DFT results

Rb2PbMgF6 (Fm-3m)
functional: HSE06
calculated band gap: 6.58 eV

dibismuth tritelluride (Bi2Te3) (Fmm2)
functional: HSE06
calculated band gap: 0.79 eV
observed: Bi2Te3 (phase not stated): band gap 0.15 eV (approximate value)

Cs3Al2F9 (P6_3/mmc)
functional: HSE06
calculated band gap: 9.22 eV

Sr3Ga2Al4 (P-6m2)
functional: r²SCAN
calculated band gap: 0.00 eV

NaCa2PuO6 (P2_1/c)
functional: HSE06
calculated band gap: 3.31 eV

C17H17N3Zn (C2/c)
functional: HSE06
calculated band gap: 2.65 eV

RbKCdF4 (I4mm)
functional: r²SCAN
calculated band gap: 4.60 eV

alluaudite-like AgNi3(HPO4)2(PO4)
functional: r2SCAN+U
calculated band gap: 3.25 eV

MnFe5Ge3 (P-31m)
functional: r²SCAN
calculated band gap: 0.00 eV

Cs2RbCdH5 (I4/mcm)
functional: HSE06
calculated band gap: 3.49 eV

LiWCl6 (P1)
functional: HSE06
calculated band gap: 1.22 eV

KSr2TcO5 (Immm)
functional: HSE06
calculated band gap: 0.00 eV

CaZn17Al (R3m)
functional: r²SCAN
calculated band gap: 0.00 eV

NaRa2AmO6 (Fm-3m)
functional: HSE06
calculated band gap: 3.71 eV

Ti3Co20B6 (Fm-3m)
functional: r²SCAN
calculated band gap: 0.00 eV

CsSO3Cl (P2_1/c)
functional: HSE06
calculated band gap: 6.23 eV

Zn2InGaO5 (P6_3/mmc)
functional: GW (G0W0 from r2SCAN)
calculated band gap: 3.53 eV
observed: band gap 3.23 eV (powder, optical gap)

CuRuI6 (C2/m)
functional: r2SCAN+U+rVV10
calculated band gap: 0.00 eV

C14H14O6 (P-1)
functional: r2SCAN+rVV10
calculated band gap: 1.71 eV

Tl3ThCl7 (Cm)
functional: HSE06
calculated band gap: 4.76 eV

CdIn4As4Se (R3m)
functional: HSE06
calculated band gap: 0.44 eV

C7H7Br2N (P2_1/c)
functional: HSE06
calculated band gap: 4.41 eV

Li2SiAs2 (Ibam)
functional: HSE06
calculated band gap: 0.97 eV

CsReF6 (R-3)
functional: HSE06
calculated band gap: 1.99 eV

Sc2SnO (Pnma)
functional: HSE06
calculated band gap: 0.00 eV

Ag2RuF6 (P4/mnc)
functional: HSE06
calculated band gap: 2.50 eV

CrTi3Se6 (R-3)
functional: HSE06
calculated band gap: 0.17 eV

C8H9NO9Zn (P-1)
functional: HSE06
calculated band gap: 3.68 eV

NiZr6Br15 (Im-3m)
functional: r2SCAN+rVV10
calculated band gap: 0.00 eV

SrCuTaS4 (P2_1/m)
functional: HSE06
calculated band gap: 2.95 eV

CsOsCl6 (R-3m)
functional: HSE06
calculated band gap: 2.29 eV

VAu3 (P4/mmm)
functional: r²SCAN
calculated band gap: 0.00 eV